{"formula": "ordered Mg0.5Cd0.5WO3", "sg": "R3, no. 146", "xc": "PET-MAD-S 1.6 (machine-learned potential)", "lowest Γ-point phonon frequency excluding acoustic modes (imaginary reported as negative) [1/cm]": -173.3}
{"formula": "BiInSe3", "case": "sheet, +1.2% uniaxial strain in its plane, at right angles to a shortest lattice vector", "xc": "DFT (PBEsol)", "calculated electronic band gap [eV]": 0.68}
{"formula": "TaW2", "sg": "I4/mmm", "xc": "DFT (r2SCAN)", "volume [Å^3/atom]": 16.5}
{"formula": "ordered In0.5Ga0.5S0.25Se0.75", "sg": "P3m1, no. 156", "case": "uniaxial strain ∥ [1-100]: +1.5%", "xc": "r2SCAN+D4", "energy difference ΔE with respect to the unstrained lattice [meV atom⁻¹]": 1.350, "axial stress under uniaxial loading (tensile positive) [GPa]": 1.093}
{"formula": "rhombohedral boron subnitride B13N2", "xc": "DFT (r2SCAN)", "density of electronic states g(E) within roughly 0.4 eV on either side of the Fermi level [states/eV per atom]": 0.179}
{"formula": "D022 VPd3", "sg": "I4/mmm", "xc": "revTPSS", "remark": "not the ground state", "magnetic moment [μB/atom]": 0.13}
{"formula": "HfO2", "sg": "P4_2/nmc, no. 137", "case": "uniaxial strain ∥ [001]: -1%", "xc": "DFT (PBE)", "volume [Å^3/atom]": 11.1, "experiment": "unstrained HfO2 (P21/c): volume = 11.53 Å³/atom (diffraction)"}
{"formula": "CrTaSe4", "case": "ultrathin sheet, +1.6% uniaxial strain along the shortest lattice vector", "xc": "HSEsol", "max. atomic spin moment m_s [Bohr magnetons]": 3.047}
{"formula": "Fe5B2Ge", "sg": "I4/mcm, no. 140", "xc": "DFT (PBE)", "lattice parameter a [Å]": 5.551, "lattice parameter c [Å]": 10.57}
{"formula": "Cd2SnZnO4", "sg": "Amm2, no. 38", "xc": "DFT (PBEsol)", "remark": "doubtful: the gap is so narrow that the bands may be inverted", "hole effective mass (harmonic mean over directions) [m_e]": 0.552}
{"formula": "Cr6CdGe", "sg": "Pm-3", "case": "+0.8% biaxial strain in the (001) plane", "xc": "MACE-MPA-0 (machine-learned potential)", "energy difference ΔE with respect to the unstrained lattice [meV atom⁻¹]": 1.394, "half-trace of the in-plane stress tensor (compression negative) [GPa]": 2.095}
{"formula": "Co3NiCu3In", "sg": "P-6m2", "xc": "DFT (PBE)", "remark": "doubtful: it includes the strain energy of another functional's geometry", "formation energy per atom [eV per atom]": 0.18}
{"formula": "rock-salt ZrN", "xc": "DFT (PBEsol)", "D_calc [g cm⁻³]": 7.452, "average distance from each atom to its closest neighbor [Å]": 2.272, "lattice parameter a [Å]": 4.544, "⟨d_NN⟩ (N site, 6-fold coordination) [Å]": 2.272, "experiment": "density = 7.09 g/cm³ (cubic, 298 K), a = 4.585 Å (NaCl type, single crystal, neutron diffraction)"}
{"formula": "ordered Si1.5Ge0.5C", "sg": "P3m1, no. 156", "case": "P = 1.5 GPa", "xc": "SCAN", "volume [Å^3/atom]": 12.9}
{"formula": "InBSb2", "sg": "P3m1", "xc": "DFT (PBE)", "volume [Å^3/atom]": 26.5}
{"formula": "BiSBr", "case": "ultrathin sheet, in-plane strain: -0.75%, biaxial", "xc": "DFT (PBEsol)", "remark": "doubtful: the k-points may have missed a band edge, or a crossing of bands", "calculated electronic band gap [eV]": 1.68}
{"formula": "Ba2OI2", "sg": "Cmmm, no. 65", "case": "uniaxial strain ∥ [010]: -1%", "xc": "DFT (PBE)", "volume [Å^3/atom]": 35.9}
{"formula": "Ti2WSi2Ge4", "sg": "C2", "case": "+0.8% uniaxial strain along [010]", "xc": "DFT (r2SCAN)", "lattice parameter a [Å]": 4.819, "lattice constant b [Å]": 8.441, "lattice parameter c [Å]": 6.618, "D_calc [g cm⁻³]": 7.726, "average distance from each atom to its closest neighbor [Å]": 2.594, "shortest W nearest-neighbour distance [Å]": 2.602}
{"formula": "RuNi", "sg": "R-3m, no. 166", "xc": "PW91", "density of electronic states g(E) within roughly 0.2 eV on either side of the Fermi level [states/eV per atom]": 1.424, "mean magnitude of the group velocity on the Fermi surface [10⁵ m/s]": 3.507}
{"formula": "CdZn3Te4", "sg": "P3m1", "xc": "optB88-vdW", "hole effective mass (harmonic mean over directions) [m_e]": 0.205}
{"formula": "rhombohedral BaTiO3", "sg": "R3m", "case": "at 6 GPa", "xc": "DFT (PBE)", "calculated direct band gap [eV]": 2.580, "experiment": "BaTiO3 (tetragonal, P4mm) at ambient pressure: smallest direct gap = 3.05 eV (single crystal, 298 K, from k^2 extrapolation, optical absorption edge)"}
{"formula": "ordered PtGe0.5Si0.5", "sg": "Pmc2_1, no. 26", "xc": "MACE-MPA-0 (machine-learned potential)", "volume [Å^3/atom]": 16.0}
{"formula": "Fe3Ga3N4Cl4", "sg": "Imm2, no. 44", "case": "+1.6% biaxial strain parallel to (001)", "xc": "DFT (PBEsol)", "magnetic moment [μB/atom]": 0.84}
{"formula": "La2BiNiO6", "sg": "P4/mmm", "xc": "MACE-MPA-0 (machine-learned potential)", "lowest Γ-point phonon frequency excluding acoustic modes (imaginary reported as negative) [1/cm]": -243.2}
{"formula": "SnSe", "case": "ultrathin sheet, in-plane strain: -1%, biaxial", "xc": "PET-OMat-S (machine-learned potential)", "remark": "without LO-TO splitting", "top zone-centre optical mode [1/cm]": 192}
{"formula": "γ-CuTi-type ZrAg", "case": "-1.5% biaxial strain parallel to (100)", "xc": "DFT (LDA)", "remark": "without LO-TO splitting", "top zone-centre optical mode [1/cm]": 221}
{"formula": "Mg2Zn3Te5", "sg": "R3m", "xc": "LAK", "remark": "doubtful: it includes the strain energy of another functional's geometry", "formation energy per atom [eV per atom]": -0.74}
{"formula": "ordered Sb2Se1.5Te1.5", "sg": "Pm, no. 6", "case": "uniaxial strain ∥ [100]: -2%", "xc": "DFT (LDA)", "volume [Å^3/atom]": 29.4}
{"formula": "HSnPO3", "case": "ultrathin sheet, in-plane uniaxial ε = +0.75%, ⊥ shortest lattice translation", "xc": "DFT (r2SCAN)", "lattice parameter a [Å]": 4.608, "lattice constant b [Å]": 6.289, "distance between the outermost atomic planes [Å]": 4.686, "shortest Sn nearest-neighbour distance [Å]": 2.115, "longest Sn–X distance (X = first-shell neighbor) [Å]": 2.168, "lateral strain ε_lat (in-plane) [%]": -0.052}
{"formula": "Sr3CoFe2O6", "sg": "P4/mmm, no. 123", "xc": "DFT (PBE)", "magnetic moment [μB/atom]": 0.71}
{"formula": "ordered Ba0.8Sr0.2ZrO3", "sg": "Cmmm, no. 65", "case": "(001) plane strained biaxially by +2.25%, remaining dimensions unchanged", "xc": "DFT (PBE)", "remark": "doubtful", "energy difference ΔE with respect to the unstrained lattice [meV atom⁻¹]": 16.35}
{"formula": "ordered VTa0.5Nb0.5O4", "sg": "Imm2, no. 44", "xc": "PET-OMat-S (machine-learned potential)", "remark": "without LO-TO splitting", "top zone-centre optical mode [1/cm]": 802}